DFT-r2SCAN predicts that the (010) surface of Al4PAsSb2 (Cm) (8.3 Å film) has an E_vac − E_CBM of 4.1 eV. DFT (LDA) predicts that neutral interstitial B (B_i) in hexagonal titanium gallium nitride Ti3GaN2 (P63/mmc) (48-atom cell, from the pure elements) (remark: doubtful: it includes the strain energy of another functional's geometry) has a defect formation energy of 1.3 eV. SCAN gives cubic Y3GeC (Pm-3m) a DOS within ~0.4 eV of E_F of 0.417 states/eV per atom. DFT-r2SCAN predicts that trigonal Ta4Nb4CN3 (P3m1) has a DOS within ~0.4 eV of E_F of 0.402 states/eV per atom. TASK predicts that an ultrathin sheet of monoclinic Bi2OS2 (C2/m) (2 layers) has a VBM depth below vacuum of 5.4 eV. DFT-r2SCAN gives the (0 0 1) face of monoclinic Pd-Ni compound PdNi (C2/m) (4.3 Å film) an electron work function of 5.0 eV. DFT-PBEsol gives Zn substituting for Sb (Zn_Sb) in rhombohedral Cs3SbTe3 (R3m) (1 in 4) a M_tot per cell of 0.938 Bohr magnetons and a largest on-site spin moment of 0.095 Bohr magnetons. DFT-r2SCAN gives Hf substituting for Ga in wurtzite GaN (P63mc) (1 in 18) a reflectivity at 589 nm of 11.34 %, a refractive index at 589 nm of 2.014, an extinction coefficient κ (λ = 589 nm) of 0.046 and a refractive index at 193 nm of 2.792. DFT-r2SCAN gives rhombohedral Mn-Fe-Ni compound Mn2Fe4Ni (R-3m) a softest optical mode frequency at q = 0 (negative if unstable) of 84.16 cm⁻¹. MACE-MPA-0 (machine-learned potential) predicts that the (11-20) face of rhombohedral magnesium lead tin sulfide Mg2Pb2SnS5 (R-3m) (7.9 Å film) has an E_surf of 0.2 J/m2. r2SCAN+D3(BJ) predicts that a neutral Te vacancy (site 2 of 3) in HfZr2Se3Te3 (P3m1) (36-atom cell, from the pure elements) has a defect formation energy of 3.2 eV. HSE03 predicts that the (11-20) face of rhombohedral MgCd4Se2Te3 (R3m) (4.5 Å film) (remark: doubtful: it includes the strain energy of another functional's geometry) has an E_surf of 0.2 J/m2. r2SCAN+rVV10 gives an ultrathin sheet of zinc molybdenum fluoride ZnMoF6 a largest on-site spin moment of 1.259 Bohr magnetons. PET-OMAD-S (machine-learned potential) predicts that a neutral Ta-on-Zr antisite (6-fold site) in Zr5TaSb2 (C2/c) (32-atom cell, from the pure elements) has a defect formation energy of 0.9 eV. MGGAC predicts that tetragonal barium samarium copper oxide Ba2SmCu3O6 (P4/mmm) has a DOS within ~0.4 eV of E_F of 0.525 states/eV per atom, a degree of spin polarisation around E_F of 43.70 % and a largest on-site spin moment of 4.883 Bohr magnetons. DFT-r2SCAN gives Ag substituting for Cu in Ca2CuN2 (I4/mmm) (1 in 9) a DOS within ~0.4 eV of E_F of 0.595 states/eV per atom. r2SCAN+SOC predicts that the (1 0 0) face of tetragonal ordered In0.4Al0.6Sb (I-4m2) (8.9 Å film) (remark: doubtful: it includes the strain energy of another functional's geometry) has an E_surf of 0.6 J/m2. DFT-HSE06 predicts that the (1 1 0) face of cubic Ti-V-Ru-Sn compound TiVRuSn (F-43m) (11.1 Å film) (remark: doubtful: it includes the strain energy of another functional's geometry) has an E_surf of 2.1 J/m2. PET-OMat-S (machine-learned potential) predicts that a neutral Si vacancy (V_Si) (next to 2 Hf, 9 Si, 1 Ti and 2 Zr) in orthorhombic hafnium zirconium titanium silicide Hf2ZrTiSi8 (C222) (24-atom cell, from the pure elements) has a defect formation energy of 1.9 eV. vdW-DF2 gives trigonal calcium zinc phosphide CaZn2P2 (P-3m1) a calculated E_g (direct) of 0.776 eV. DFT-HSE06 predicts that hexagonal magnesium platinum aluminum germanide Mg3PtAl3Ge2 (P-62m) (remark: doubtful: it includes the strain energy of another functional's geometry) has an E_f of -0.5 eV per atom. DFT-PBEsol gives a neutral Ir vacancy (V_Ir) (4-fold site) in hexagonal scandium iridium silicide ScIr6Si4 (P-6m2) (33-atom cell, from the pure elements) a defect formation energy of 1.6 eV. PET-MAD-S 1.6 (machine-learned potential) predicts that Li2GeF6 (P42/mnm) has an atomic volume of 10 Å3/atom. As measured, Li2GeF6 (P321) has a volume of 10.48 Å³/atom (diffraction). GW (G0W0 from r2SCAN) predicts that cubic Li-Hf-Pt-Al compound LiHfPtAl (F-43m) has a calculated largest gap near E_F of 1.858 eV and a calculated energy gap between occupied and unoccupied states of 1.858 eV. DFT-HSE06 gives Zn substituting for Mg in MgBi2O6 (P42/mnm) (1 in 4) a calculated largest gap near E_F of 1.109 eV and a calculated energy gap between occupied and unoccupied states of 1.109 eV. In the lab, undoped MgBi2O6 (P42/mnm) shows a band gap of 1.8 eV (powder, optical band gap). DFT-PBEsol gives Pd substituting for Rh in CrRh (P4/mmm) (1 in 16) a DOS within ~0.4 eV of E_F of 1.085 states/eV per atom. DFT-PBEsol predicts that the (11-20) face of hexagonal Sc-Pt-Ni-Ga compound ScPtNiGa (P63mc) (10.4 Å film) has a DOS within ~0.2 eV of E_F of 0.607 states/eV per atom. sX-LDA predicts that monoclinic InSb5Se4Te5 (Cm) has a calculated VBM–CBM gap of 0.4 eV. DFT-PBEsol predicts that the (0 0 1) face of orthorhombic vanadium nickel germanide VNiGe (Pnma) (10.5 Å film) has an E_surf of 2.3 J/m2. PET-MAD-S 1.6 (machine-learned potential) gives tetragonal lead tin selenide PbSnSe2 (P4/nmm) an E_f of -0.5 eV per atom. DFT-HSE06 predicts that the (1 0 0) face of tetragonal terbium nickel germanide TbNi2Ge2 (I4/mmm) (4.0 Å film) has an electron work function of 4.2 eV. rVV10 predicts that a sheet of SnZnSeTe (P63mc) (1 layer) has a calculated VBM–CBM gap of 1.3 eV.